{"compound": "chalcopyrite As₂SiZn", "method": "HSE06 with spin-orbit coupling where it matters, averaged at 300 K, over all directions", "mean hole mass in HSE06 [mₑ]": 0.37}
{"compound": "GeNaNd₃S₇", "space_group": "P6₃", "method": "HSE06", "density [g/cm³]": 4.70, "energy above competing phases [meV/atom]": 7, "lab value": "density 4.905 g/cm³ (hexagonal, single crystal, calculated from X-ray cell)"}
{"compound": "B33 HfPt", "space_group": "Cmcm", "system": "(010) surface", "method": "r²SCAN", "surface energy [J/m²]": 1.86}
{"compound": "PbAs2O6", "space_group": "P-31m", "method": "r2SCAN+rVV10", "density-of-states mass of the electrons [mₑ]": 0.38, "density-of-states mass of the holes [mₑ]": 1.09, "electrons' least distance to the next band, among the states near their edge [eV]": 2.05, "electron mass in the lightest direction [mₑ]": 0.37, "electron mass in the heaviest direction [mₑ]": 0.42, "distance from the electrons' edge to the other spin's [eV]": 0.00}
{"compound": "SrLa31", "space_group": "Pm-3m", "method": "r²SCAN", "formation energy [eV per atom]": 0.01}
{"compound": "Fe₅Ge₃Mn", "space_group": "P3̄1m", "method": "r²SCAN", "volume [Å³ per atom]": 12.6}
{"compound": "AsFe₂LaN", "space_group": "Cmcm", "method": "r²SCAN", "largest atomic moment [μB]": 2.60, "magnetisation [T]": 0.00, "size of the spin polarisation at Fermi level [%]": 0.00, "lead of parallel spins over the best other order [meV per magnetic atom]": -99, "lab value": "ordered moment 1.7 μB (for Fe, neutron powder diffraction at 300 K)"}
{"compound": "GaGe₂Sr", "space_group": "Cmcm", "method": "r²SCAN", "formation energy [eV per atom]": -0.39}
{"compound": "VFe2B4", "space_group": "Immm", "method": "r²SCAN", "shear modulus [GPa]": 202, "Young's modulus [GPa]": 474}
{"compound": "AgGaSSe", "space_group": "Cc", "method": "r2SCAN+rVV10", "volume [Å³ per atom]": 22.7}
{"compound": "Ca3NCl3", "space_group": "P21/m", "method": "HSE06", "theoretical least direct gap [eV]": 3.76}
{"compound": "NTa₂", "space_group": "P3̄1m", "method": "r²SCAN", "surface energy of the lowest termination of the easiest face [J/m²]": 2.41, "work function of the lowest termination of the easiest face [eV]": 4.13}